crystal & space group & system & method & remark & result & observed \\
\hline
Mg3HgS4 & P-43m & - & PBEsol & - & volume 23.2 Å³/atom & - \\
rhombohedral potassium metaniobate & R3m & +2.4% biaxial strain in the (11-20) plane & r2SCAN & - & volume 13.5 Å³/atom & unstrained KNbO3 (P4mm): volume = 12.98 Å³/atom (diffraction) \\
RbBe2F5 & C2 & +4.5% shear strain between [001] and [010] & HSE06 & - & theoretical band gap 9.31 eV & - \\
SrAl2O4 & Pnma & at 10 GPa & PBEsol & without LO-TO splitting & highest zone-center phonon 783 cm-1 & - \\
Ga$_{7}$P$_{3}$As$_{2}$Sb$_{2}$ & R3m & - & PET-OMat-S (machine-learned potential) & - & bulk modulus 58 GPa & - \\
tiemannite (mercury(II) selenide) & - & +1% biaxial strain in the (110) plane & PBEsol+D3 & without LO-TO splitting & highest zone-center phonon 136 cm-1 & unstrained HgSe (F-43m): highest zone-centre phonon = 133 cm⁻¹ (90 K, Raman scattering) \\
Ta$_{10}$VMo & C2/m & - & r2SCAN & - & lowest optical phonon at the zone centre (negative if imaginary) 85.17 cm⁻¹ & - \\
Co4HfV3 & Im-3m & - & PBEsol+SOC & - & magnetic moment 0.85 μB/atom & - \\
Y$_{3}$PdAg$_{2}$ & P4/mmm & at 1.5 GPa & HSE06 & without LO-TO splitting & highest zone-center phonon 160 cm-1 & - \\
Sn$_{4}$Ge$_{3}$Pb$_{2}$Si & R3m & - & PET-OMAD-S (machine-learned potential) & doubtful: the cell and its end members may not have kept one structure & energy of mixing from Sn4Ge3Si3 and Sn4Ge3Pb3 in the R3m structure 50.03 meV/atom & - \\
TiV2WN4 & P3m1 & on the lattice of TiTa2WN4 & PBEsol & doubtful & resistivity from phonons at 300 K (in the basal plane) 37.13 μΩ cm; resistivity from phonons at 300 K (along c) 3143 μΩ cm; electron-phonon coupling constant λ 0.182; electrons' mean free path at 300 K 6.367 nm & - \\
Mg2Hg2TeSe3 & Fmm2 & - & PBEsol & - & bulk modulus 46 GPa & - \\